Computed values

crystal & space group & system & functional & result & measured \\
\hline
V$_{8}$Ru$_{16}$ZnGe$_{7}$ (vanadium ruthenium zinc germanide) & Fm$\bar{3}$m & - & DFT-r2SCAN & ΔH$_{f}$ -0.4 eV atom⁻¹ & - \\
NiIr$_{2}$O$_{5}$ (nickel iridium oxide) & Cmcm & - & r²SCAN+U & V/N 11 Å3/atom & - \\
BeF$_{2}$ (beryllium fluoride) & P4$_{2}$/mnm & - & r²SCAN0 & V/N 15 Å3/atom & BeF2 (P6222): volume = 12.43 Å³/atom (diffraction) \\
CsCuNi$_{3}$O$_{8}$ (cesium copper nickel oxide) & P6$_{3}$/mmc & - & r²SCAN+U & theoretical minimum direct band gap 1.00 eV & - \\
Fe$_{4}$Li$_{3}$As$_{3}$P & P4mm & double counting: fixed, bands: pbesol, kelvin: 600 & PBEsol+DMFT at 600 K with a fixed double counting, paramagnetic & energy gap from paramagnetic DMFT 0.0 eV; DMFT mass renormalization 2.85; Sommerfeld constant per formula unit calculated within DMFT 58.5 mJ/(mol K²); largest long-lived local moment along one axis in paramagnetic DMFT 1.18 μ_B; largest equal-time local moment along one axis in DMFT 2.10 μ_B & - \\
LiTaNb$_{2}$N$_{4}$ (lithium tantalum niobium nitride) & Pnn2 & (011) surface & DFT-r2SCAN & surface energy σ 2.4 J m-2 & - \\
YSbSe$_{4}$ & Pmn2$_{1}$ & - & HSE06+D3 & ΔH$_{f}$ -1.0 eV atom⁻¹ & - \\
GaMo$_{3}$O$_{6}$ (gallium molybdenum oxide) & R3 & - & DFT-r2SCAN & ΔH$_{f}$ -1.8 eV atom⁻¹ & - \\